Computed values

Formula	Symmetry	System	Functional	Remark	Average volume per atom [Å³/atom]	measured
MgZr2N3Cl	P4/mmm	-	PET-OMAD-S (machine-learned potential)	-	13.5	-
Sc2Nb2AuCu	Cm	-	PET-OMAD-S (machine-learned potential)	-	17.8	-
ordered W0.25Mo0.75S1.25Se0.75	Cm	(100) in-plane biaxial strain of -0.75%	GFN1-xTB (tight binding)	doubtful: it relaxed to a cell whose proportions differ from the given one's by over 8%	18.0	-
fcc iron	-	-	PW91	not the ground state	10.7	volume = 11.58 Å³/atom (diffraction)
MoSSe	P-3m1	uniaxially strained by +3% along [0001]	PBE+D3(BJ)	-	19.0	-
Cu2AgSn	Fm-3m	(001) in-plane biaxial strain of +2.25%	MACE-MPA-0 (machine-learned potential)	-	16.1	-
La2InAl2Sb	Imm2	-	PBEsol	-	26.2	-
ordered In0.5Ga0.5P0.5As0.5	P3m1	-	PBEsol	-	24.0	-
titanium(IV) chloride (TiCl4)	P2/c	(001) in-plane biaxial strain of -0.8%	PBE+D3(BJ)	-	24.5	unstrained TiCl4 (P21/c): volume = 29.62 Å³/atom (150 K, diffraction)
Sc2GeSiO7	Cm	-	MACE-MPA-0 (machine-learned potential)	-	12.3	-
LuYAl2O6	P4/mmm	-	LAK	-	10.0	-
ordered CaZr0.5Ti0.5O3	P4mm	-	rigid-ion Morse (force field)	doubtful: it relaxed to a cell whose proportions differ from the given one's by over 8%	12.8	-
tungsten(VI) oxide (WO3)	P4/nmm	-	PET-OMat-S (machine-learned potential)	-	14.3	volume = 13.83 Å³/atom (diffraction)
MgLa2O4	I4/mmm	-	PBEsol	-	13.3	-
Sr6FeNi3O12	R32	-	PBE+U	-	13.3	-
ordered Sc0.25In0.25Al0.5N	Imma	Imma-type order, 46% pairs of dissimilar atoms	PBEsol	-	10.1	-
RuIrGeSi	P4mm	(001) in-plane biaxial strain of +0.5%	SevenNet-l3i5 (machine-learned potential)	-	14.0	-
SrCdF4	R-3m	at 12 GPa	PBEsol	-	13.1	-
AuAg2In	Fm-3m	-	MACE-MPA-0 (machine-learned potential)	-	19.0	-
RbLaAu4O8	I-4	(001) in-plane biaxial strain of -1.2%	MACE-MPA-0 (machine-learned potential)	-	14.9	-
cubic LaAlO3	Pm-3m	+3% uniaxial strain along [110]	PBEsol	-	10.9	unstrained LaAlO3 (Pm-3m): volume = 11.11 Å³/atom (diffraction)
B2 RuAl	Pm-3m	-0.8% uniaxial strain along [001]	PBE	-	13.6	unstrained RuAl (Pm-3m): volume = 13.39 Å³/atom (diffraction)
InAl2F9	P4/mmm	at 3 GPa	PBEsol	-	13.6	-
ordered MgS0.25Se0.5Te0.25	Pm	-	PBEsol	-	26.8	-
Zn2PbSb	Pm	-	PBE	-	23.3	-
forsterite (magnesium orthosilicate)	Pnma	uniaxially strained by -0.75% along [100]	rigid-ion Morse (force field)	-	10.5	unstrained Mg2SiO4 (Pnma): volume = 10.37 Å³/atom (diffraction)
O3-NaScO2	R-3m	-	CHGNet 0.3.0 (machine-learned potential)	-	11.9	volume = 11.77 Å³/atom (diffraction)
Pb2Hg3S5	I-4m2	-	PET-MAD-S 1.6 (machine-learned potential)	-	29.5	-
CuSnO2	Imma	(100) in-plane biaxial strain of +1%	PBEsol	-	17.0	-
ordered In0.5Al0.5Sb	P-4m2	uniaxially strained by +2.4% along [001]	PBEsol	-	31.8	-
Sc4TiN4P	Cm	-	PBEsol	-	12.1	-
LiNbO3	Pm-3m	-	r2SCAN	-	12.1	LiNbO3 (R3c): volume = 10.62 Å³/atom (300 K, diffraction)